When C15 ZrFe2 (Fd-3m) is calculated with PBEsol, the a-axis lattice constant is 6.918 Å. When it is measured, a = 7.06 Å. When PuPt2Si2 (Cmme) is calculated with LDA (remark: not the ground state), the DOS within ~0.4 eV of E_F is 1.813 states/eV per atom, the spin polarization P close to the Fermi level is 71.38 % and the largest on-site spin moment is 4.898 μ_B. When a potassium-on-rubidium substitution (5-fold site) in Rb2SiS3 (C2/m) (1 out of 12) is calculated with PBEsol, the substitution energy E_sub is 0.06 eV. We ran LDA on a neutral barium vacancy (site 1 of 2) in Ba3NbFe2O9 (P-3m1) (supercell of 30 atoms) and found that its net magnetic moment of the simulation cell (spin only) is 14.94 μ_B and its largest on-site spin moment is 2.951 μ_B. We ran HSE06 on ordered Hg0.5Zn0.5Te(110) (I-42d) (6.7 Å thick) and found that its conduction band minimum below the vacuum level is 3.61 eV. We ran r2SCAN+D3(BJ) on a neutral zirconium vacancy (next to 2 O) in Zr6CO (R32) (supercell of 32 atoms) and found that its DOS within ~0.4 eV of E_F is 0.783 states/eV per atom. We ran HISS on RuNi4Si10 (R-3m) and found that its DOS within ~0.4 eV of E_F is 0.165 states/eV per atom. When half-Heusler ScNiSb is calculated with r²SCAN, the average volume per atom is 18.8 Å^3/atom. We ran r²SCAN on Ta8Cr(110) (I4/mmm) (13.8 Å thick) and found that its γ_surf is 2.54 J/m². When the (11-20) surface of SrPt2Si (P6222) (7.2 Å film) is calculated with r²SCAN, the calculated energy band gap is 0.00 eV. When Rb2PdP2(100) (Cmcm) (13.0 Å thick) is calculated with PBEsol, the IP is 2.22 eV. We ran HSE12 on V2TiO5(001) (Cmcm) (14.6 Å thick) and found that its net magnetization is 0.50 μB/atom. When a titanium-on-tantalum substitution in KNaLaTaO5 (P4/nmm) (1 out of 4) is calculated with LDA+U, the net magnetic moment of the simulation cell (spin only) is 1.001 μ_B and the largest on-site spin moment is 0.179 μ_B. When Nb5SiAs2(100) (I4/mcm) (10.0 Å thick) is calculated with r²SCAN, the work function is 4.13 eV. When a (001) film of CoRh2Te4 (about 12 Å thick (on the ordered crystal's own axes)) is calculated with PBEsol+DMFT, the maximum long-time d-shell magnetic moment in the paramagnetic phase is 0.303 μ_B, the maximum instantaneous local moment of a d shell is 1.392 μ_B and the quasiparticle mass renormalization is 1.253. We ran HSE06 on TaPd2(001) (I4/mmm) (12.5 Å thick) and found that its DOS within ~0.2 eV of E_F is 0.406 states/eV per atom. We ran HSE06 on the (010) surface of MgCdTe2 (Cm) (4.6 Å film) and found that its calculated energy band gap is 3.19 eV. When a platinum-on-rhodium substitution in Rh2PdSb (I4/mmm) (1 out of 16) is calculated with r²SCAN, the DOS within ~0.4 eV of E_F is 0.867 states/eV per atom. When laurionite-type BaHOCl(010) (11.9 Å thick) is calculated with r²SCAN, the distance between the top and bottom atomic planes of the slab is 10.80 Å and the smallest interatomic separation is 0.969 Å. We ran rev-vdW-DF2 on an aluminum-on-indium substitution (site 2 of 2) in Ni6In2SnSb (P2) (1 out of 6) and found that its DOS within ~0.4 eV of E_F is 0.614 states/eV per atom. We ran r²SCAN on MoCu5 (P2/m) and found that its average volume per atom is 12.3 Å^3/atom. We ran HSE06 on a neutral arsenic self-interstitial in CsMg2Cd2As3 (Pmmm) (32-site supercell, all Δμ = 0 relative to the elemental phases) (remark: doubtful: it includes the strain energy of another functional's geometry) and found that its energy of formation is 2.16 eV. We ran r²SCAN on a manganese-on-vanadium substitution (site 1 of 2) in V3Cr5 (Cmmm) (1 out of 12) and found that its DOS within ~0.4 eV of E_F is 0.661 states/eV per atom. When a neutral interstitial oxygen atom in Mg5Zn (P4/mmm) (supercell of 54 atoms) is calculated with r²SCAN, the maximum host-atom displacement is 0.093 Å.